The (001) surface of Ti [Fm-3m] (18.3 Å film) was studied in DFT (PBEsol), where its calculated VBM–CBM gap equals 0.00 eV. As measured, bulk Ti (P63/mmc) has a band gap of 0 eV (a metal, no gap).

a PtPdSi2(010) slab [#26] (11.9 Å thick film) was studied in DFT (PBE), where its calculated VBM–CBM gap equals 0.00 eV.

a SnGe3(11-20) slab [#160] (slab thickness 8.5 Å, H-passivated) was studied in DFT (LDA), where its calculated VBM–CBM gap equals 0.55 eV.

A nanosheet of SrBiS2F [#129] (N = 2 layers) was studied in HSE06@PBE (remark: doubtful: the k-points may have missed a band edge, or a crossing of bands), where its calculated VBM–CBM gap equals 1.12 eV. When SrBiS2F (P4/nmm) is measured, the optical gap is 1.07 eV (at an unstated temperature, by optical absorption, on a powder).

Within DFT (PBE), a half-Heusler ZrPdSn(110) slab (4.5 Å thick film) (remark: doubtful: the gap is so narrow that the bands may be crossed or inverted) is found to have a calculated VBM–CBM gap of 0.12 eV.

Within DFT (r2SCAN), the (010) surface of LuRuB4 [Pbam] (17.1 Å film) is found to have a calculated VBM–CBM gap of 0.00 eV.

Within r2SCAN+rVV10, a sheet of SnBiSbS4 [R3m] (1 layer) is found to have a calculated VBM–CBM gap of 0.86 eV.

Within r2SCAN+rVV10, a sheet of orthorhombic PdS2 [Pbca] (2 layers) is found to have a calculated VBM–CBM gap of 0.84 eV. In the lab, bulk PdS2 (Pbca) shows a band gap of 0.7 eV.

A sheet of VSnS3Se [Cm] (2 layers) was studied in PBE+D3(BJ), where its calculated VBM–CBM gap equals 0.00 eV.

Within DFT (LDA), Ga2Al2N3P [#156] is found to have a calculated VBM–CBM gap of 0.00 eV.

The (001) surface of B20 NiSi [P213] (6.8 Å film) was studied in DFT (PBEsol), where its calculated VBM–CBM gap equals 0.00 eV. Experiment gives bulk NiSi (Pnma) a band gap of 0 eV (metallic, no gap).

A sheet of alpha-GeSe [Pnma] (1 layer) was studied in PBE0@PBE, where its calculated VBM–CBM gap equals 2.22 eV. As measured, GeSe (Pnma) has a band gap of 1.26 eV (nanostructure, 4 layers, diffuse reflectance).